TaMn$_2$B$_4$ (Immm) / PET-OMat-S (machine-learned potential) / atomic volume 8.8 Å3/atom
ZnSe (R3m) / Stillinger-Weber (force field) / atomic volume 22.8 Å3/atom [expt.: ZnSe (F-43m): volume = 22.76 Å³/atom (diffraction)]
MnCoGe (P63/mmc), -1.5% uniaxial strain along [11-20] / PBEsol / total magnetic moment per atom 0.94 Bohr magnetons per atom [expt.: unstrained MnCoGe (Ni2In type, P63/mmc): saturation moment per atom = 0.92 μB]
ScMnSe$_3$ (Pnma) / MS1 (remark: doubtful: it includes the strain energy of another functional's geometry) / E$_f$ -1.14 eV/atom
Sb$_5$Ga$_2$P$_6$As (R3m) / PBEsol / atomic volume 27.8 Å3/atom
SnGeSSe$_3$ (P3m1), +1.6% (0001) biaxial strain / HSE06+D3 / atomic volume 24.5 Å3/atom
YCu$_4$Al$_2$ (I4/mmm), -2.4% (001) biaxial strain / GAM / mean density of states in a window of roughly ±0.2 eV centred on E$_F$ 0.367 states/eV per atom / strain energy per atom 16.23 meV atom⁻¹ / average in-plane stress (tensile positive) -7.107 GPa
CoSnF$_6$ (R$\bar{3}$) / vdW-DF-cx (remark: doubtful: it includes the strain energy of another functional's geometry) / E$_f$ -2.15 eV/atom
CdGePAs (Cc) / HSE06 / theoretical electronic band gap 1.09 eV
Hg5S3Se2 (Cm) / Stillinger-Weber (force field) / isotropic shear modulus μ (Hill approximation) 21.82 GPa / Young's modulus (Voigt–Reuss–Hill average) 58.51 GPa / ν$_{VRH}$ 0.341 / polycrystalline longitudinal sound velocity 3.370 km s⁻¹ / polycrystalline shear wave velocity 1.657 km s⁻¹ / elastic-constant Debye temperature T$_D$ 186.4 K
LuLiSSe (C2/m) / r2SCAN / atomic volume 22.7 Å3/atom
Pt$_5$Ni (P4/mmm), ferromagnetic order / HISS (remark: doubtful) / total magnetic moment per atom 0.62 Bohr magnetons per atom
VMo$_2$ (I4/mmm) / SCAN / atomic volume 14.7 Å3/atom
BaLuCuFeO$_5$ (P4mm) / PBEsol (remark: not the ground state) / reflectance (589 nm) 17.08 % / refractive index n (λ = 589 nm) 2.021 / refractive index n (λ = 193 nm) 2.167 / absorption index k at 193 nm 0.902
Ba2IrO6 (Fm-3m), +3% biaxial strain in the (110) plane / r2SCAN+SOC / atomic volume 15.7 Å3/atom
AuAl$_8$ (I4/mmm), +1.5% (100) biaxial strain / PBEsol / atomic volume 16.5 Å3/atom
W$_3$TiC$_2$Ge$_2$ (P3m1), cell parameters taken from Nb$_3$TiC$_2$Ge$_2$ / r2SCAN / bulk modulus 158 GPa
chalcopyrite lithium thioindate / r2SCAN / electron effective mass 0.33 m₀
AgCu (P4/mmm), +1% uniaxial strain along [100] / LAK / mean density of states in a window of roughly ±0.2 eV centred on E$_F$ 0.268 states/eV per atom
CaIn$_2$SiO$_6$ (Cc), at 4 gigapascals / HSE06 / theoretical lowest direct band-gap energy E$_{dir}$ 3.911 eV
Ti3MoN4 (R-3m) / r2SCAN / atomic volume 9.7 Å3/atom
Pd$_2$AuBi$_4$ (R$\bar{3}$m), at 3 gigapascals / r2SCAN / change in cell volume -3.192 %
Cu$_4$Zn$_2$SnGeSe$_8$ (C2), at 1 gigapascals / HSE06 / theoretical electronic band gap 1.05 eV
SrMn$_3$O$_4$ (Cmmm) / MACE-MPA-0 (machine-learned potential) / min. optical phonon freq. at Γ (imag. as negative) 76.07 1/cm